Simulation summary

Q: What does hybrid DFT (HSE06) give for Fr2MoCuI6 (Fm-3m) (remark: not the ground state)?
A: The density is 5.851 g/cm³, the mean distance to the nearest neighbour is 3.099 Å, the lattice constant a is 11.58 Å and the mean distance from the Cu site to its 6 nearest neighbours is 2.954 Å.

Q: What does DFT (r2SCAN) give for Rh3CuTi4 (P4/mmm)?
A: The density is 8.009 g/cm³, the mean distance to the nearest neighbour is 2.657 Å, the lattice constant a is 3.080 Å, the lattice constant c is 12.32 Å and the mean distance from the Ti site to its 8 nearest neighbours is 2.667 Å.

Task: estimate the DFT (r2SCAN) result for MgLi2SnSSe3 (Cm).
Answer: density 3.587 g/cm³, mean distance to the nearest neighbour 2.472 Å, lattice constant a 8.136 Å, lattice constant b 8.204 Å, lattice constant c 7.159 Å and β of the conventional cell 124.4 °

Q: What does DFT (r2SCAN) give for Ra2HgSeO6 (Fm-3m)?
A: The density is 9.310 g/cm³, the mean distance to the nearest neighbour is 2.118 Å, the lattice constant a is 8.389 Å and the mean distance from the Hg site to its 6 nearest neighbours is 2.356 Å.

Q: What does DFT (r2SCAN) give for In5ScN6 (P31m)?
A: The density is 6.324 g/cm³, the mean distance to the nearest neighbour is 2.136 Å, the lattice constant a is 6.131 Å, the lattice constant c is 5.671 Å and the mean distance from the Sc site to its 4 nearest neighbours is 2.102 Å.

Q: What does DFT (r2SCAN) give for AlB2Sb3 (P3m1)?
A: The density is 5.284 g/cm³, the mean distance to the nearest neighbour is 2.340 Å, the lattice constant a is 3.908 Å, the lattice constant c is 9.833 Å and the mean distance from the Sb site to its first shell of neighbours is 2.398 Å.

Q: What does DFT (r2SCAN) give for B20 NiSi (P213) (-2.4% uniaxial strain along [001])?
A: The density is 6.492 g/cm³, the mean distance to the nearest neighbour is 2.338 Å, the shortest distance from Ni to its first shell of neighbours is 2.338 Å, the longest distance from Ni to its first shell of neighbours is 2.425 Å and the mean transverse strain is 1.093 %.
Experiment gives unstrained NiSi (B31 (MnP type), Pnma) a density of 5.86 g/cm³.

Task: estimate the DFT-PBEsol result for Ba2Er2O5 (C2/m).
Answer: density 7.607 g/cm³, mean distance to the nearest neighbour 2.321 Å, lattice constant a 12.18 Å, lattice constant b 4.239 Å, lattice constant c 6.987 Å and β of the conventional cell 123.5 °

Task: estimate the DFT (r2SCAN) result for In6P2AsSb3 (P3m1).
Answer: density 5.347 g/cm³, mean distance to the nearest neighbour 2.668 Å, lattice constant a 4.419 Å, lattice constant c 21.87 Å and mean distance from the In site to its 4 nearest neighbours 2.719 Å

Q: What does DFT (r2SCAN) give for InB3AsSb3 (P3m1)?
A: The density is 5.812 g/cm³, the mean distance to the nearest neighbour is 2.274 Å, the lattice constant a is 3.501 Å, the lattice constant c is 15.81 Å and the mean distance from the B site to its 4 nearest neighbours is 2.192 Å.

Task: estimate the DFT (r2SCAN) result for Ag3TeF (R3).
Answer: density 7.268 g/cm³, mean distance to the nearest neighbour 2.394 Å, lattice constant a 6.559 Å, lattice constant c 8.649 Å and mean distance from the Te site to its 6 nearest neighbours 2.784 Å

Task: estimate the DFT-PBEsol result for K2H2TeS (Cm).
Answer: density 2.763 g/cm³, mean distance to the nearest neighbour 2.002 Å, mean distance from Te to its nearest neighbour 2.489 Å and mean distance from S to its nearest neighbour 2.489 Å

Task: estimate the hybrid DFT (HSE06) result for AgNO3 (R-3c).
Answer: density 4.072 g/cm³, mean distance to the nearest neighbour 1.502 Å, lattice constant a 5.225 Å, lattice constant c 17.58 Å and mean distance from Ag to its 6 nearest neighbours 2.505 Å
Experiment gives AgNO3 (R-3c) a = 5.174, c = 17.018 Å (calcite type (NaNO3 structure), hexagonal cell, 483 K). Experiment gives AgNO3 (orthorhombic, Pbca) a density of 4.35 g/cm³.

Q: What does hybrid DFT (HSE06) give for In5Sb3Se3 (Pmm2)?
A: The density is 5.154 g/cm³, the mean distance to the nearest neighbour is 2.661 Å, the lattice constant a is 4.450 Å, the lattice constant b is 13.30 Å, the lattice constant c is 6.405 Å and the mean distance from the In site to its 4 nearest neighbours is 2.743 Å.

Task: estimate the DFT-PBEsol result for ScPdGa (P-6m2).
Answer: density 7.245 g/cm³, mean distance to the nearest neighbour 2.657 Å, lattice constant a 4.348 Å, lattice constant c 3.094 Å and mean distance from the Sc site to its 14 nearest neighbours 2.970 Å

Q: What does r2SCAN+rVV10 give for NbSn3S7Se (P3m1)?
A: The density is 4.615 g/cm³, the mean distance to the nearest neighbour is 2.559 Å, the lattice constant a is 3.616 Å, the lattice constant c is 23.90 Å and the mean distance from the Nb site to its 6 nearest neighbours is 2.526 Å.

Task: estimate the DFT-PBEsol result for cubic double perovskite Ba2ScTaO6.
Answer: density 7.211 g/cm³, mean distance to the nearest neighbour 2.185 Å, lattice constant a 8.191 Å and mean distance from the Ba site to its 8 nearest neighbours 2.896 Å
Experimentally, it has a = 8.226 Å (powder, synchrotron X-ray diffraction).

Q: What does DFT (r2SCAN) give for LiMg3La2Pd4 (C222)?
A: The density is 6.191 g/cm³, the mean distance to the nearest neighbour is 2.801 Å, the lattice constant a is 5.792 Å, the lattice constant b is 12.54 Å, the lattice constant c is 5.786 Å and the mean distance from Mg to its 8 nearest neighbours is 2.801 Å.

Q: What does DFT-PBEsol give for LaSH (P6_3/mmc)?
A: The density is 5.495 g/cm³, the mean distance to the nearest neighbour is 2.535 Å, the lattice constant a is 4.010 Å, the lattice constant c is 7.463 Å and the mean distance from the La site to its 3 nearest neighbours is 2.315 Å.

Task: estimate the DFT (r2SCAN) result for Hf4In2CO (P-3m1).
Answer: density 11.76 g/cm³, mean distance to the nearest neighbour 2.471 Å, lattice constant a 3.262 Å, lattice constant c 14.89 Å and mean distance from the Hf site to its 3 nearest neighbours 2.273 Å

Task: estimate the DFT (r2SCAN) result for CaCdSn2O6 (Imm2).
Answer: density 6.510 g/cm³, mean distance to the nearest neighbour 2.093 Å, lattice constant a 5.661 Å, lattice constant b 7.900 Å, lattice constant c 5.543 Å and mean distance from the Cd site to its 5 nearest neighbours 2.333 Å

Q: What does hybrid DFT (HSE06) give for CuAl2AsS2 (I-4m2)?
A: The density is 3.544 g/cm³, the mean distance to the nearest neighbour is 2.330 Å, the lattice constant a is 3.840 Å, the lattice constant c is 16.30 Å and the mean distance from the S site to its 4 nearest neighbours is 2.323 Å.

Task: estimate the DFT (r2SCAN) result for AgSbO2 (C2/c).
Answer: density 6.485 g/cm³, mean distance to the nearest neighbour 2.023 Å, lattice constant a 7.811 Å, lattice constant c 5.464 Å, β of the conventional cell 124.6 ° and mean distance from the Ag site to its 6 nearest neighbours 2.759 Å

Q: What does DFT (r2SCAN) give for Zr3Ir2NiZnAl2 (Amm2)?
A: The density is 9.236 g/cm³, the mean distance to the nearest neighbour is 2.610 Å, the lattice constant a is 3.435 Å, the lattice constant b is 12.25 Å, the lattice constant c is 7.144 Å and the mean distance from the Zr site to its 13 nearest neighbours is 2.999 Å.